- Ga2Al3P5 (space group I-4m2): DFT (PBE) (remark: without LO-TO splitting) highest zone-center phonon frequency 458 cm⁻¹
- Al3GaS6 (space group R3): MACE-MPA-0 (machine-learned potential) (remark: without LO-TO splitting) highest zone-center phonon frequency 361 cm⁻¹
- C15 CaRh2, under 5 GPa pressure: DFT (PBE) (remark: without LO-TO splitting) highest zone-center phonon frequency 275 cm⁻¹
- PdAg3Au2Sn2 (space group Pm): PET-OMat-S (machine-learned potential) (remark: without LO-TO splitting) highest zone-center phonon frequency 148 cm⁻¹
- ScAl3O6 (space group P-3m1): DFT (PBE) (remark: without LO-TO splitting) highest zone-center phonon frequency 734 cm⁻¹
- BN (space group F-43m), -1.2% axial strain in the [110] direction: MACE-MPA-0+D3(BJ) (machine-learned potential) (remark: without LO-TO splitting) highest zone-center phonon frequency 1004 cm⁻¹ [observed: unstrained BN (zinc blende (cubic), F-43m): highest zone-centre phonon = 1056 cm⁻¹ (Raman scattering)]
- zinc-blende InP, -4.5% (001) biaxial strain, out-of-plane dimension fixed: DFT (LDA) (remark: without LO-TO splitting) highest zone-center phonon frequency 352 cm⁻¹ [observed: unstrained InP (zinc blende, F-43m): highest zone-centre phonon = 302 cm⁻¹ (confocal micro-Raman)]
- Ce2TiO6 (space group P-3m1): MACE-MPA-0+D3(BJ) (machine-learned potential) (remark: without LO-TO splitting) highest zone-center phonon frequency 568 cm⁻¹
- CdZnSSe (space group R3m), +1% biaxial strain in the (0001) plane: Stillinger-Weber (force field) (remark: without LO-TO splitting) highest zone-center phonon frequency 418 cm⁻¹
- LiAuF6 (space group R-3), biaxially strained by -0.8% in the (0001) plane: DFT (LDA) (remark: without LO-TO splitting) highest zone-center phonon frequency 629 cm⁻¹
- InGa5As6 (space group P3m1), -3% axial strain along [0001] at fixed cross-section: DFT (PBEsol) (remark: without LO-TO splitting) highest zone-center phonon frequency 280 cm⁻¹
- K2ClBr (space group R-3m), biaxially strained by +2.25% in the (0001) plane: DFT (LDA) (remark: without LO-TO splitting) highest zone-center phonon frequency 153 cm⁻¹
- CoAgCu2 (space group R-3m): EAM (force field) (remark: without LO-TO splitting) highest zone-center phonon frequency 267 cm⁻¹
- Zn2SSe (space group P6_3mc), biaxially strained by +1% in the (0001) plane: PET-OMat-S (machine-learned potential) (remark: without LO-TO splitting) highest zone-center phonon frequency 314 cm⁻¹
- Ge7Si (space group P3m1), +3% (0001) biaxial strain, out-of-plane dimension fixed: DFT (PBEsol) (remark: without LO-TO splitting) highest zone-center phonon frequency 373 cm⁻¹
- rock-salt SiC (space group Fm-3m): DFT (PBEsol) (remark: without LO-TO splitting) highest zone-center phonon frequency 422 cm⁻¹ [observed: SiC (3C (zinc blende), F-43m): highest zone-centre phonon = 797.5 cm⁻¹ (292 K, FTIR reflectance)]
- TiSe2, 2D sheet, at the lattice parameters of SnSe2: MACE-MPA-0 (machine-learned potential) (remark: without LO-TO splitting) highest zone-center phonon frequency 219 cm⁻¹
- NaCuSnN2 (space group P-4m2): DFT (PBE) (remark: doubtful; without LO-TO splitting) highest zone-center phonon frequency 463 cm⁻¹
- body-centered tetragonal ZnO, biaxially strained by +1% in the (001) plane: DFT (PBEsol) (remark: without LO-TO splitting) highest zone-center phonon frequency 571 cm⁻¹ [observed: unstrained ZnO (P63mc): highest zone-centre phonon = 551.7 cm⁻¹ (single crystal, 10 K, inelastic neutron scattering)]
- Cd2SeTe (space group R3m), +3% (0001) biaxial strain, out-of-plane dimension fixed: vdW-DF2 (remark: without LO-TO splitting) highest zone-center phonon frequency 145 cm⁻¹
- HgZn2SeTe2 (space group P3m1), under 4 GPa pressure: DFT (PBEsol) (remark: without LO-TO splitting) highest zone-center phonon frequency 209 cm⁻¹
- La2FeAlO6 (space group R-3): PET-OMat-S (machine-learned potential) (remark: without LO-TO splitting) highest zone-center phonon frequency 597 cm⁻¹
- MnPt (space group Pm-3m): SevenNet-l3i5 (machine-learned potential) (remark: not the ground state; without LO-TO splitting) highest zone-center phonon frequency 192 cm⁻¹
- NbSe2, 2D sheet, biaxial strain ε_∥ = +1.2%: DFT (PBEsol) (remark: without LO-TO splitting) highest zone-center phonon frequency 282 cm⁻¹